DFT results

ordered Ba3Mg0.5Hg0.5 (space group I4/mmm, No. 139) was studied in PET-OMat-S (machine-learned potential), where its volume equals 52 Å³ per atom.
Cs2MgIBr3 (space group Immm, No. 71) (pressurized to 1.5 GPa) was studied in HSE06, where its onset of strong absorption (10 per μm) equals 5.986 eV, its reflectance at 589 nm equals 8.049 %, its refractive index at 589 nm equals 1.792, its extinction coefficient at 589 nm equals 0.000, its refractive index at 193 nm equals 2.361 and its extinction coefficient at 193 nm equals 0.324.
RbKTe5 (space group Cm, No. 8) was studied in PBEsol, where its volume equals 37 Å³ per atom.
Within r2SCAN, CaGa4O7 (space group C2/c, No. 15) (+0.8% strain applied along the [100] axis) is found to have a lattice constant a of 13.26 Å, a lattice constant b of 9.124 Å, a lattice constant c of 5.630 Å, a density of 4.353 g/cm³, a mean distance to the nearest neighbour of 1.873 Å and a shortest distance from Ca to its first shell of neighbours of 2.324 Å.
As measured, WS2 (P63/mmc) has a = 3.154 Å (2H) and a density of 7.5 g/cm³ (tungstenite, hexagonal, 283 K). 2H-tungsten disulfide (space group P63/mmc, No. 194) was studied in r2SCAN+rVV10, where its lattice constant a equals 3.173 Å, its lattice constant c equals 12.48 Å, its density equals 7.566 g/cm³, its mean distance to the nearest neighbour equals 2.409 Å and its shortest distance from W to another atom equals 2.409 Å.
D0a Cu3Ti was studied in PBEsol, where its density of states within about 0.2 eV of the Fermi level equals 0.650 states/eV per atom.
Pd3Cu7 (space group C2/m) (+2.4% uniaxial strain along [001], other dimensions held) was studied in MACE-MPA-0 (machine-learned potential), where its energy relative to the unstrained cell equals 5.099 meV/atom and its uniaxial stress, positive in tension equals 4.958 GPa.
Experiment gives unstrained TiSe2 (P-3m1) a volume of 21.60 Å³/atom (diffraction). 1T-titanium diselenide (+1.5% strain applied along the [11-20] axis) was studied in LDA, where its volume equals 21 Å³ per atom.
LaAu2Li2 (space group I4/mmm, No. 139) (under biaxial strain of +0.8% in the (001) plane) was studied in TM, where its volume equals 21 Å³ per atom.
Within SevenNet-0 (machine-learned potential), cotunnite hafnium oxide (under biaxial strain of +1.5% in the (001) plane) is found to have an energy relative to the unstrained cell of 4.973 meV/atom and a mean in-plane stress, positive in tension of 5.133 GPa.
Within r2SCAN, Pd2CuSn (space group P4/mmm, No. 123) (pressurized to 4 GPa) is found to have a change in volume of -2.367 %.
Within HSE06, GeBi2Sb2Te7 (space group P-3m1, No. 164) (remark: doubtful: it includes the strain energy of another functional's geometry) is found to have an energy of formation of -0.2 eV per atom.